Simulation summary

La2Ge2Se (space group R-3m), +2.25% shear strain between [0001] and [11-20] by LDA => calculated band-gap energy 0.00 eV
monoclinic CuHg2GaTe3S (space group Cm), +1.2% (001) biaxial strain by PBEsol (remark: without LO-TO splitting) => highest phonon wavenumber at q = 0 (without LO–TO splitting) 282 cm⁻¹
triclinic Cd2Al2SiGeN6 (space group P1) by SevenNet-l3i5 (machine-learned potential) => atomic volume 12.1 A^3/atom
monoclinic Zn2SiGeN4 (space group Pc) by r²SCAN+D3(BJ)-ATM (remark: doubtful: it includes the strain energy of another functional's geometry) => formation energy -0.68 eV per atom
CdHg4Se2Te3 (space group I-4m2) by r²SCAN+rVV10 => atomic volume 32.4 A^3/atom
cinnabar CdTe (space group P3121), -1.2% biaxial strain in the (10-10) plane by PBEsol => atomic volume 30.0 A^3/atom [observed: unstrained CdTe (F-43m): volume 34.01 Å³/atom (diffraction)]
tetragonal InGa4Sb5 (space group I-4m2) by PET-OMat-S+D3(BJ) (machine-learned potential) => polycrystalline shear modulus in the Voigt-Reuss-Hill approximation 25.91 GPa, Hill-averaged Young's modulus 65.86 GPa, c11 86.78 GPa, c12 20.10 GPa, c13 36.65 GPa, c33 70.44 GPa
tetragonal LuSbTe (space group I4/mmm) by HSE06 => formation energy -1.12 eV per atom
rhombohedral RbYSTe (space group R3m) by HISS => bulk modulus B0 38 GPa
monoclinic Sr5MgS6 (space group C2/m), +1.2% [010] uniaxial strain by PBEsol => atomic volume 25.2 A^3/atom
rhombohedral BaAl2As2 (space group R-3m) by r2SCAN => atomic volume 26.4 A^3/atom
rhombohedral Pb2HfZrO6 (space group R3) by B3LYP => calculated band-gap energy 4.37 eV
trigonal HfTi2Au9 (space group P-3m1) by optB88-vdW (remark: doubtful: it includes the strain energy of another functional's geometry) => formation energy -0.14 eV per atom
monoclinic SrCaMgTeO6 (space group Cm) by PBEsol (remark: doubtful) => orientationally averaged effective hole mass (harmonic average) 1.818 mₑ
tetragonal YAg3Ge (space group P4mm) by r2SCAN => formation energy -0.24 eV per atom
rhombohedral CdAlAsSe (space group R3m), using the ZnAlAsSe cell parameters by HSE06 => calculated lowest direct bandgap 2.668 eV